NbPtCu$_4$ [F-43m] (+1.6% biaxial strain in the (110) plane) was studied in HSE06, where its density of electronic states g(E) within roughly 0.2 eV on either side of the Fermi level equals 0.434 states/eV per atom, its strain energy per atom equals 6.436 meV per atom and its direction-averaged in-plane stress σ$_{ip}$ (positive for tension) equals 4.815 GPa.

CoNiAl$_2$ [Pmc2$_1$] was studied in HISS (remark: doubtful: it relaxed to a cell whose proportions differ from the given one's by over 8%), where its density of electronic states g(E) within roughly 0.2 eV on either side of the Fermi level equals 0.327 states/eV per atom.

SrPtAuZn [R3m] (on the lattice of SrPtCuZn) was studied in r²SCAN, where its density of electronic states g(E) within roughly 0.2 eV on either side of the Fermi level equals 0.264 states/eV per atom.

Cu$_5$Sn [C2] was studied in r²SCAN, where its density of electronic states g(E) within roughly 0.2 eV on either side of the Fermi level equals 0.276 states/eV per atom.

Ca2FeCo3Si2P2 [C2] was studied in PBEsol, where its density of electronic states g(E) within roughly 0.2 eV on either side of the Fermi level equals 0.492 states/eV per atom.

Sr$_2$MnO$_3$ [Immm] was studied in HSE06, where its density of electronic states g(E) within roughly 0.2 eV on either side of the Fermi level equals 0.079 states/eV per atom, its near-E$_F$ spin polarization equals -4.49 %, its Hill shear modulus equals 63.14 GPa, its VRH-averaged elastic modulus E equals 155.6 GPa, its Poisson's ratio ν$_H$ in the Hill approximation equals 0.232 and its longitudinal sound speed in the polycrystalline material equals 5.895 km/s.

Within r²SCAN+rVV10, tungsten diphosphide [Immm] is found to have a density of electronic states g(E) within roughly 0.2 eV on either side of the Fermi level of 0.426 states/eV per atom.

rhombohedral LaFeO3 [R-3c] (at 2.5 GPa) was studied in PBEsol+SOC, where its density of electronic states g(E) within roughly 0.2 eV on either side of the Fermi level equals 0.645 states/eV per atom, its maximum local spin moment equals 2.991 Bohr magnetons and its max. abs. orbital moment on a single atom equals 0.065 Bohr magnetons. When LaFeO3 (orthorhombic perovskite, Pnma) at ambient pressure is measured, the ordered moment is 4.6 μB (for Fe).

Within r²SCAN, La$_4$Al$_4$SeS [C2/m] is found to have a density of electronic states g(E) within roughly 0.2 eV on either side of the Fermi level of 0.393 states/eV per atom.

Within r²SCAN+SOC, ordered ZnSe$_{0.5}$Te$_{0.5}$ [R-3m] (on the lattice of Sn2SeTe) is found to have a density of electronic states g(E) within roughly 0.2 eV on either side of the Fermi level of 0.745 states/eV per atom.

SrCaPt2Ga2 [P-3m1] (on the lattice of SrYPt2Ga2) was studied in r²SCAN+SOC, where its density of electronic states g(E) within roughly 0.2 eV on either side of the Fermi level equals 0.554 states/eV per atom.

TaPt [P4/nmm] (-3% biaxial strain in the (100) plane) was studied in MS-B86bl, where its density of electronic states g(E) within roughly 0.2 eV on either side of the Fermi level equals 0.510 states/eV per atom, its average v$_F$ equals 5.250 10⁵ m/s, its strain energy per atom equals 23.39 meV per atom and its direction-averaged in-plane stress σ$_{ip}$ (positive for tension) equals -7.257 GPa.

Zr$_3$In$_2$Si [P4/mmm] (on the lattice of Zr3In2Al) was studied in HSEsol, where its density of electronic states g(E) within roughly 0.2 eV on either side of the Fermi level equals 0.457 states/eV per atom.

Ti$_3$Ni$_2$Ga [P4/mmm] (on the lattice of Sc3Ni2Ga) was studied in AM05+SOC, where its density of electronic states g(E) within roughly 0.2 eV on either side of the Fermi level equals 1.529 states/eV per atom, its maximum local spin moment equals 0.279 Bohr magnetons and its max. abs. orbital moment on a single atom equals 0.005 Bohr magnetons.

Within PBEsol, ZrAl2Si [I-4m2] is found to have a density of electronic states g(E) within roughly 0.2 eV on either side of the Fermi level of 0.229 states/eV per atom, an average v$_F$ of 4.060 10⁵ m/s, an unscreened plasma energy averaged over polarisation directions of 2.821 eV, a ħω_p,ab of 3.084 eV, a Drude plasma energy ħω_p along the c axis of 2.203 eV and a (ρλ)_avg over directions of 31.37 10⁻¹⁶ Ω m².

Sn$_7$C [Pm] (+3.6% shear strain between [001] and [010]) was studied in HSE06, where its density of electronic states g(E) within roughly 0.2 eV on either side of the Fermi level equals 0.133 states/eV per atom, its strain energy per atom equals 3.250 meV per atom and its shearing stress equals 0.989 GPa.

Within r²SCAN, YZn$_3$Cu$_2$ [Cmmm] is found to have a density of electronic states g(E) within roughly 0.2 eV on either side of the Fermi level of 0.459 states/eV per atom.

TiAgCu2 [Fm-3m] was studied in HSE06, where its density of electronic states g(E) within roughly 0.2 eV on either side of the Fermi level equals 0.641 states/eV per atom and its average v$_F$ equals 4.264 10⁵ m/s.

Within N12, MgLaPt$_2$P$_2$ [P-3m1] (on the lattice of MgLaNi2P2) is found to have a density of electronic states g(E) within roughly 0.2 eV on either side of the Fermi level of 0.372 states/eV per atom.

Hf$_2$RhNiCu$_2$Al$_2$ [P-4m2] was studied in r²SCAN, where its density of electronic states g(E) within roughly 0.2 eV on either side of the Fermi level equals 0.533 states/eV per atom.

V$_2$B$_3$ [Cmcm] (+2% uniaxial strain along [100]) was studied in PBEsol, where its density of electronic states g(E) within roughly 0.2 eV on either side of the Fermi level equals 0.400 states/eV per atom, its strain energy per atom equals 4.626 meV per atom and its stress along the uniaxial loading direction (positive for tension) equals 8.899 GPa.

Within PBEsol, T′-La2CuO4 [I4/mmm] (-2% biaxial strain in the (001) plane) is found to have a density of electronic states g(E) within roughly 0.2 eV on either side of the Fermi level of 0.103 states/eV per atom, a strain energy per atom of 11.98 meV per atom and a direction-averaged in-plane stress σ$_{ip}$ (positive for tension) of -7.015 GPa.

Within vdW-DF-cx, Mn$_2$Fe$_2$PdNi [P2/m] is found to have a density of electronic states g(E) within roughly 0.2 eV on either side of the Fermi level of 1.000 states/eV per atom, a near-E$_F$ spin polarization of -25.61 % and a maximum local spin moment of 3.271 Bohr magnetons.

Within MS-PBEl, Sc$_2$S [P-3m1] is found to have a density of electronic states g(E) within roughly 0.2 eV on either side of the Fermi level of 1.050 states/eV per atom and an average v$_F$ of 2.347 10⁵ m/s.